Calculated properties

In experiments on NbF5 (C2/m), the formation enthalpy is -1814 kJ/mol (MoF5 type). With r2SCAN0, we obtain for NbF5 (C2/m) a formation enthalpy of -3.4 eV per atom.
Calculations on ScAg2 (I4/mmm, #139) with BEEF-vdW yield a formation enthalpy of -0.3 eV per atom.
Calculations on half-Heusler HfCoSb with LDA yield a formation enthalpy of -0.8 eV per atom.
With RPBE, we obtain for thortveitite-type Mn2P2O7 a formation enthalpy of -1.9 eV per atom.
With PBE+D3, we obtain for 7M weberite Ca2Ta2O7 a formation enthalpy of -3.1 eV per atom.
Experiment gives MnS2 (Pa-3) a formation enthalpy of -223.8 kJ/mol, or -0.7732 eV/atom (hauserite, 298.15 K). Calculations on hauerite (MnS2) with r2SCANh yield a formation enthalpy of -0.8 eV per atom.
With r2SCAN+D3, we obtain for brunogeierite (Fe2GeO4) (remark: D3 may have made this false) a formation enthalpy of -1.6 eV per atom.
With GGA-PBEsol, we obtain for xenotime YPO4 a formation enthalpy of -3.1 eV per atom.
With BLYP, we obtain for spinel ZnCo2O4 a formation enthalpy of -1.3 eV per atom.
Measurements on TeCl4 (C2/c) find a formation enthalpy of -77.4 kcal/mol (298 K). Calculations on TeCl4 (C2/c, #15) with LAK yield a formation enthalpy of -0.8 eV per atom.
With GGA-PBEsol, we obtain for TaPt3 (P2_1/m, #11) a formation enthalpy of -0.7 eV per atom.
As measured, Li2SO4·H2O (P21) has a formation enthalpy of -414.8 kcal/mol for Li2SO4(H2O) (298 K). Calculations on Li2SO4·H2O (P2_1, #4) with revPBE+D3 yield a formation enthalpy of -1.6 eV per atom.
When PtCu3 (Pm-3m) is measured, the formation enthalpy is -0.1119 eV/atom (powder, direct synthesis calorimetry). Calculations on Cu3Au-type PtCu3 with AM05 yield a formation enthalpy of -0.1 eV per atom.
In experiments on Tl6SI4 (P4/mnc), the formation enthalpy is -595.1 kJ/mol (298 K, EMF). Calculations on Tl6SI4 (P4/mnc, #128) with B3LYP (remark: it relaxed far from the starting structure) yield a formation enthalpy of -0.8 eV per atom.
With vdW-DF2, we obtain for AgPd(IO3)3 (P-1, #2) a formation enthalpy of -0.4 eV per atom.
Calculations on AlVTe2O8 (P2_1/c, #14) with r²SCAN yield a formation enthalpy of -2.0 eV per atom.
Experimentally, Mg2Pb (Fm-3m) has a formation enthalpy of -53 kJ/mol. Calculations on Mg2Pb (Fm-3m) with r2SCAN, corrected for spin-orbit coupling yield a formation enthalpy of -0.2 eV per atom.
Experiment gives Tl2S (R-3) a formation enthalpy of -97.1 kJ/mol (298 K). Calculations on Tl2S (R3, #146) with revTPSS yield a formation enthalpy of -0.3 eV per atom.
Experiment gives CePO4 (P21/c) a formation enthalpy of -1964 kJ/mol (powder, 298 K, oxide melt solution calorimetry). With RPBE, we obtain for CePO4 (P21/c) a formation enthalpy of -2.8 eV per atom.
Measurements on CdSnAs2 (I-42d) find a formation enthalpy of -60.7 kJ/mol. With BLYP, we obtain for chalcopyrite CdSnAs2 a formation enthalpy of -0.1 eV per atom.
Experiment gives TiPd3 (P63/mmc) a formation enthalpy of -260 kJ/mol (powder, direct synthesis calorimetry). Calculations on D024 TiPd3 (P63/mmc) with r2SCAN+D4 yield a formation enthalpy of -0.7 eV per atom.
In experiments on Na3AlF6 (P21/c), the formation enthalpy is -3301.2 kJ/mol. Calculations on cryolite (Na3AlF6) with BEEF-vdW yield a formation enthalpy of -3.3 eV per atom.
Calculations on chalcopyrite AgInS2 (I-42d) with optB88-vdW yield a formation enthalpy of -0.5 eV per atom.
In experiments on CaCO3 (R-3c), the formation enthalpy is -1206.9 kJ/mol (298 K). With LAK, we obtain for calcite CaCO3 (R-3c, #167) a formation enthalpy of -2.5 eV per atom.
With RPBE, we obtain for Na3WO4Cl (P4/nmm) a formation enthalpy of -2.0 eV per atom.
Experimentally, HgSe (F-43m) has a formation enthalpy of -57 kJ/mol, or -0.295 eV/atom (α, 298.15 K, third-law evaluation, uncertainty 20, torsion-effusion vapour pressure). With r²SCAN, we obtain for zincblende HgSe (F-43m, #216) a formation enthalpy of -0.3 eV per atom.
When ScIr (Pm-3m) is measured, the formation enthalpy is -180 kJ/mol, or -0.93 eV per atom (give or take 0.031, by direct synthesis calorimetry). With GGA-PBEsol, we obtain for B2 ScIr (Pm-3m, #221) a formation enthalpy of -1.0 eV per atom.
Calculations on Cs2HgCl4 (Pnma, #62) with GGA-PBE yield a formation enthalpy of -1.5 eV per atom.
Calculations on CeNi2Al3 (P6/mmm, #191) with HSEsol yield a formation enthalpy of -0.7 eV per atom.
With HSE06, corrected for spin-orbit coupling, we obtain for BaCuTeF (P4/nmm, #129) a formation enthalpy of -2.1 eV per atom.
With optB88-vdW, we obtain for Li2In2GeS6 (Cc, #9) a formation enthalpy of -0.8 eV per atom.
With r2SCAN+D4, we obtain for olivine-type Cd2GeO4 a formation enthalpy of -1.6 eV per atom.